DFT results

compound	space group	system	functional	result	experiment
CuGaSSe	#156	(11-20) facet, slab thickness = 7.7 Å	r2SCAN+rVV10	calculated band gap 0.96 eV	bulk CuGaSSe (I-42d): optical gap = 1.92 eV (temperature not clearly stated, probably 77 K, absorption)
Ta4Co2N	#227	neutral antisite tantalum on the cobalt sublattice, 28-atom simulation cell	GGA-PBE	density of states within about 0.4 eV of the Fermi level 0.888 states/eV per atom	-
FeCo2	-	(0001)-cut slab, ~12 Å slab cut parallel to {111} of the cubic parent structure, with Pd occupying the outermost Co sites	DFT-LDA	density of states within about 0.2 eV of the Fermi level 0.923 states/eV per atom; spin polarisation near the Fermi level -49.85 %; largest spin moment on one atom 2.604 μB	-
α-quartz SiO2	#152	-	r²SCAN	calculated band gap 6.31 eV	band gap = 9.0 eV (quartz, approximate)
ordered Mg0.5Hg0.5Te	#160	neutral tellurium vacancy (next to 1 Hg and 3 Mg), 28-atom simulation cell	HSE06@PBE	calculated widest gap near the Fermi level 1.364 eV; calculated gap between filled and empty levels 1.364 eV	-
rock-salt MgSe	#225	(001) facet, slab thickness = 5.4 Å	DFT-LDA	ionization potential 5.75 eV	-
Mg2ZnCl6	C2/m	sheet, 2 layers	DFT-LDA	electron affinity 3.39 eV	-
ordered ScIn0.5Ga0.5O3	#146	tin replacing gallium, 1/4 substitution	MACE-MPA-0+D3(BJ) (machine-learned potential)	substitution energy 0.49 eV	-
cubic perovskite CaSnO3	-	-	rev-vdW-DF2	calculated widest gap near the Fermi level 1.388 eV; calculated gap between filled and empty levels 1.388 eV	CaSnO3 (Pnma): optical gap = 4.44 eV (at an unstated temperature)
SrCaPt3O8	#160	-	SevenNet-0 (machine-learned potential)	volume 14.2 Å³ per atom	-
ordered MgSe0.25Te0.75	#8	neutral selenium vacancy, 32-atom simulation cell	GGA-PBE	mean outward shift of the defect site's first shell of neighbours -0.082 Å; largest shift of a host atom 0.892 Å	-
1T-SnS2	-	freestanding sheet, 4 layers thick	PBE+D3(BJ)	ionization potential 6.63 eV	SnS2 (P-3m1): ionisation energy = 6.44 eV (single crystal, 300 K, slight surface contamination, possible band bending, XPS)